First-principles data

* ordered Na0.5Li0.5FeO2 (I-4): r2SCAN+U largest local moment 3.70 μB, saturation magnetization 0.00 T, energy gain of the FM state over the most stable alternative spin configuration -277 meV per magnetic atom
* MnO (I-4m2): r2SCAN largest local moment 3.86 μB, saturation magnetization 0.00 T, energy gain of the FM state over the most stable alternative spin configuration -277 meV per magnetic atom [measured: MnO (Fm-3m): ordered moment = 4.892 μB (for Mn, bulk)]
* Mn4Ru2PbTe2 (I4/mmm): r2SCAN largest local moment 3.70 μB, saturation magnetization 0.00 T, modulus of the electron spin polarization P(EF) 0.0 %, energy gain of the FM state over the most stable alternative spin configuration -219.2 meV per magnetic atom
* Mn2NiTe (Cmme): r2SCAN largest local moment 3.86 μB, saturation magnetization 0.00 T, modulus of the electron spin polarization P(EF) 0.0 %, energy gain of the FM state over the most stable alternative spin configuration -75.1 meV per magnetic atom
* Ni2Cu3La2O8 (I4/mmm): r2SCAN (remark: the magnetic order is undecided) largest local moment 1.69 μB, saturation magnetization 0.04 T, modulus of the electron spin polarization P(EF) 47 %, energy gain of the FM state over the most stable alternative spin configuration -35 meV per magnetic atom
* Sr-122 (SrFe2As2) (I4/mmm): PBE largest local moment 1.86 μB, saturation magnetization 0.00 T, modulus of the electron spin polarization P(EF) 0.0 %, energy gain of the FM state over the most stable alternative spin configuration -63 meV per magnetic atom [measured: ordered moment = 0.94 μB (for Fe)]
* TlRu2Mn4Te2 (P4/mmm): r2SCAN largest local moment 3.69 μB, saturation magnetization 0.00 T, modulus of the electron spin polarization P(EF) 0.0 %, energy gain of the FM state over the most stable alternative spin configuration -202.8 meV per magnetic atom
* FeBaON (P21): r2SCAN largest local moment 3.17 μB, saturation magnetization 0.00 T, energy gain of the FM state over the most stable alternative spin configuration -674 meV per magnetic atom
* LiMnO2 (I41/amd): r2SCAN+U largest local moment 3.45 μB, saturation magnetization 0.00 T, modulus of the electron spin polarization P(EF) 0.0 %, energy gain of the FM state over the most stable alternative spin configuration -10 meV per magnetic atom [measured: LiMnO2 (Pmmn): ordered moment = 3.69 μB (for Mn, at 11 K, by neutron diffraction, on a powder)]
* AlNiMn (I4mm): r2SCAN largest local moment 3.64 μB, saturation magnetization 0.00 T, modulus of the electron spin polarization P(EF) 0.0 %, energy gain of the FM state over the most stable alternative spin configuration -8 meV per magnetic atom
* Heusler MnNi2Sb (Fm-3m): PBE largest local moment 3.55 μB, saturation magnetization 0.83 T, modulus of the electron spin polarization P(EF) 12 %, energy gain of the FM state over the most stable alternative spin configuration 44 meV per magnetic atom [measured: saturation moment per atom = 0.8175 μB (low-temperature magnetization)]
* Co9S8 (Fm-3m): r2SCAN (remark: the magnetic order is undecided) largest local moment 0.23 μB, saturation magnetization 0.00 T, modulus of the electron spin polarization P(EF) 0.0 %, energy gain of the FM state over the most stable alternative spin configuration 0.0 meV per magnetic atom